Al$_4$NiLu in Cmcm / r2SCAN meta-GGA / E$_{form}$ -0.55 eV per atom
Cd$_2$BaLi$_2$Ge$_2$ in R$\bar{3}$m / r2SCAN meta-GGA / λ⟨ω²⟩ 91 meV² / logarithmic average phonon frequency ω$_{log}$ in r2SCAN 11.6 meV
Rh2Al9 in P21/c / r2SCAN meta-GGA / photon-energy span of the hyperbolic band 0.00 eV / C*$_{ab}$ 4 / CIELAB lightness 81 / a* 1 / yellowness (b*) -4 / minimum plasma energy over polarizations 2.71 eV
Ga$_4$CuMo in I4/mmm / r2SCAN meta-GGA / crystal density 6.98 g/cm³ / atomization energy per atom 3.68 eV per atom / N(E$_F$) 0.145 per eV per atom
Sn$_2$ZnMgBa in P4/nmm, wavelength: 633, thickness: 10 / r²SCAN+rVV10, for the best-conducting or the mean polarisation (remark: above a zero of ε1 at 1.26 eV that is too damped to count) / energy ħω_pl of the lowest plasma resonance (highest-conductivity or mean polarisation) 11.30 eV
wurtzite GaAs / r²SCAN+rVV10 / mean atomic volume 22.5 Å^3/atom [lab value: GaAs (F-43m): volume = 22.59 Å³/atom (diffraction)]
CuPt$_2$Li in P6$_3$/mmc / r2SCAN meta-GGA / electron-phonon resistivity at 300 K 4.5 uOhm cm
MgThH$_6$ in R$\bar{3}$m / r²SCAN+rVV10 / net magnetization 0.00 μB per atom
AuSrGe$_3$ in I4mm / r2SCAN meta-GGA / crystal density 7.69 g/cm³ / formation energy ΔE$_{cp}$ relative to the most competing phases 47 meV atom⁻¹ / atomization energy per atom 3.78 eV per atom / N(E$_F$) 0.25 per eV per atom
Y$_2$AsTe in P6$_3$/mmc / r²SCAN, for the best-conducting or the mean polarisation / energy ħω_pl of the lowest plasma resonance (highest-conductivity or mean polarisation) 15.93 eV
NaI in P63/mmc / r²SCAN+rVV10 / calculated E$_g$^dir 4.38 eV [lab value: NaI (Fm-3m): band gap = 5.9 eV (at an uncertain temperature)]
Si$_3$P$_2$ in C2/m / r2SCAN meta-GGA / Debye velocity v$_D$ 3.21 km s⁻¹ / longitudinal sound velocity along the fastest direction 8.61 km s⁻¹ / minimum acoustic velocity v$_{min}$ over all propagation directions 1.90 km s⁻¹ / polycrystalline acoustic impedance 12.7 MRayl / Cahill's glass limit of the phonon thermal conductivity at 300 K 0.79 W/mK
Bi$_2$LaO$_6$ in P$\bar{3}$1m / r2SCAN meta-GGA / mean atomic volume 16.0 Å^3/atom
CrScB$_4$ in Cmmm / DFT (PBE) / E$_{form}$ -0.70 eV per atom
CuYP$_2$ in P2$_1$/m / r2SCAN meta-GGA / mean atomic volume 17.0 Å^3/atom [lab value: CuYP2 (Cmme): volume = 17.13 Å³/atom (diffraction)]
La2Cd3Sn3O12 in P-1 / DD-r²SCANH with spin-orbit coupling / energy by which the lowest direct gap exceeds the band gap with the DD-r2SCANH functional 0.00 eV